Task: estimate the GGA-PBEsol result for trigonal TiCrSi$_{2}$C$_{4}$ (P3m1).
Answer: net magnetization 0.22 μ_B/atom

Q: What does HSEsol+SOC give for monoclinic Bi$_{3}$Sn$_{2}$Zn$_{2}$As (C2)?
A: The density of electronic states g(E) within roughly 0.2 eV on either side of the Fermi level is 0.044 states/eV per atom.

Task: estimate the PET-OMat-S (machine-learned potential) result for orthorhombic InAu$_{4}$Lu (Cmmm).
Answer: lowest optical-branch frequency at the BZ center (negative for an imaginary mode) 35.55 cm-1

Q: What does TASK give for tetragonal TlCs$_{3}$Cl$_{4}$ (I4/mmm)?
A: The hole effective mass (harmonic mean over directions) is 1.145 m0.

Q: What does AM05 give for hexagonal Al$_{3}$Ga$_{2}$NiSc$_{3}$ (P$\bar{6}$2m)?
A: The formation enthalpy is -0.70 eV atom⁻¹.

Q: What does HSEsol give for hexagonal Si$_{5}$C (P$\bar{6}$m2)?
A: The atomic volume is 16.4 A^3/atom.

Q: What does PET-OMat-S (machine-learned potential) give for Ca10CuAg (I4/mmm) (+2.4% biaxial strain in the (110) plane)?
A: The atomic volume is 37.2 A^3/atom.

Task: estimate the PET-OMAD-S+D3(BJ) (machine-learned potential) result for 1T-HfS$_{2}$ (P$\bar{3}$m1).
Answer: orientation-averaged phonon thermal conductivity at room temperature 12.27 W/m·K, basal-plane (⊥ c) lattice thermal conductivity at room temperature 16.49 W/m·K, lattice contribution to the c-axis thermal conductivity at room temperature 3.842 W/m·K and Tr(κ$_{L}$)/3 at room temperature with zero isotopic mass variance 12.39 W/m·K

Task: estimate the vdW-DF2 result for rhombohedral AuK$_{2}$F (R$\bar{3}$m).
Answer: elastic Debye temperature θ$_{D}$ 157.9 K

Task: estimate the rVV10 result for monoclinic Hf$_{3}$Se$_{4}$Te$_{2}$ (C2/m) (-3% equibiaxial strain in (100)).
Answer: density of electronic states g(E) within roughly 0.2 eV on either side of the Fermi level 0.176 states/eV per atom, E(ε) − E(0) 11.10 meV atom⁻¹ and ⟨σ$_{∥}$⟩ (tension positive) -1.968 GPa

Q: What does PET-OMat-S (machine-learned potential) give for cubic SnAu$_{2}$Zn (Fm$\bar{3}$m) (remark: without LO-TO splitting)?
A: The top zone-centre optical mode is 89 cm-1.

Q: What does HSE give for orthorhombic Sn$_{2}$GeSi (Pmm2) (-0.75% equibiaxial strain in (001))?
A: The E(ε) − E(0) is 1.069 meV atom⁻¹ and the ⟨σ$_{∥}$⟩ (tension positive) is -0.817 GPa.

Q: What does r2SCAN+rVV10 give for tetragonal Ga$_{2}$AuAgSe$_{4}$ (I$\bar{4}$)?
A: The atomic volume is 24.3 A^3/atom.

Task: estimate the GGA-PBEsol result for orthorhombic FeMn$_{2}$B$_{2}$ (Cmmm).
Answer: polycrystalline longitudinal sound velocity 7.959 km s⁻¹, speed of sound (shear waves, polycrystal) 4.659 km s⁻¹ and elastic Debye temperature θ$_{D}$ 749.5 K

Q: What does r2SCAN+D3(BJ) give for monoclinic Al$_{4}$TeS$_{3}$ (Cm)?
A: The highest zone-center phonon frequency of the computed cell is 481.4 cm-1 and the ΔH$_{mix}$ relative to AlTe (P$\bar{3}$m1) and AlS (P$\bar{3}$m1) is 46.30 meV atom⁻¹.

Q: What does rMS-RPBEl give for rhombohedral AlIn$_{4}$PSb$_{4}$ (R3m)?
A: The density of electronic states g(E) within roughly 0.2 eV on either side of the Fermi level is 0.037 states/eV per atom.

Task: estimate the r²SCAN result for tetragonal AuPd$_{2}$Zr (I4/mmm).
Answer: density of electronic states g(E) within roughly 0.2 eV on either side of the Fermi level 0.322 states/eV per atom, mean Fermi velocity ⟨v$_{F}$⟩ 6.041 10⁵ m/s, orientationally averaged unscreened plasma frequency 4.550 eV, in-plane Drude plasma frequency 4.651 eV, intraband plasma frequency ω$_{p}$ (E ∥ c) 4.340 eV and mean ρ$_{0}$ × λ over crystal directions 15.63 10⁻¹⁶ Ω m²

Task: estimate the GGA-PBEsol result for Cs3Li2Br5 (Imm2) (remark: without LO-TO splitting).
Answer: top zone-centre optical mode 357 cm-1

Task: estimate the SCAN result for tetragonal MgCaSi (P4/nmm).
Answer: atomic volume 23.1 A^3/atom
When MgCaSi (Pnma) is measured, the volume is 22.93 Å³/atom (296 K, diffraction).

Q: What does HISS give for cubic perovskite FeSrO$_{3}$ (Pm$\bar{3}$m) (uniaxial [001] strain of +4.5%, laterally clamped)?
A: The net magnetization is 0.80 μ_B/atom.
In the lab, unstrained FeSrO3 (Pm-3m) shows a saturation moment per atom of 0.7 μB (in a saturating field, 4 K, pulsed-field magnetization along [111]).

Q: What does GGA-PBEsol give for orthorhombic GaSr$_{2}$Si (Amm2) (remark: doubtful)?
A: The room-temperature resistivity is 80.3 μΩ·cm.

Task: estimate the HSE result for YPdZnGe2 (I-4m2).
Answer: calculated bandgap 0.00 eV

Task: estimate the MACE-MPA-0 (machine-learned potential) result for orthorhombic Ni$_{2}$ScLa (Amm2).
Answer: formation enthalpy -0.36 eV atom⁻¹

Q: What does r²SCAN give for La2Ag4Zn3In (Amm2)?
A: The atomic volume is 21.9 A^3/atom.

Task: estimate the HSE result for rhombohedral CdLiSeI (R3m).
Answer: calculated smallest valence-to-conduction band gap at the same k-point 2.324 eV and hole effective mass (harmonic mean over directions) 0.384 m0

Task: estimate the HSE12s result for rhombohedral LiNaRbP (R3m) (lattice fixed to that of RbNaLiAs).
Answer: calculated smallest valence-to-conduction band gap at the same k-point 0.642 eV

Task: estimate the B3PW91 result for GeSn2C3 (P3m1).
Answer: calculated smallest valence-to-conduction band gap at the same k-point 2.439 eV

Q: What does PET-OMat-S (machine-learned potential) give for cubic ZnPtAgSc (F$\bar{4}$3m)?
A: The atomic volume is 17.0 A^3/atom.

Task: estimate the GGA-PBEsol result for cubic Sc$_{2}$GeSe$_{4}$ (Fd$\bar{3}$m) (remark: without LO-TO splitting).
Answer: top zone-centre optical mode 274 cm-1

Q: What does GGA-PBEsol give for rhombohedral TiSi$_{5}$C$_{6}$ (R3) (remark: without LO-TO splitting)?
A: The top zone-centre optical mode is 820 cm-1.

Q: What does rVV10 give for rhombohedral MgS$_{2}$O$_{6}$ (R3)?
A: The Voigt–Reuss–Hill shear modulus is 12.56 GPa, the Hill-averaged Young's modulus is 30.94 GPa, the elastic stiffness constant C$_{11}$ is 71.94 GPa, the elastic stiffness constant C$_{12}$ is 11.24 GPa and the elastic stiffness constant C$_{13}$ is -1.96 GPa.

Q: What does DFT-LDA give for BaAuGa3 (I4mm)?
A: The density of electronic states g(E) within roughly 0.2 eV on either side of the Fermi level is 0.416 states/eV per atom.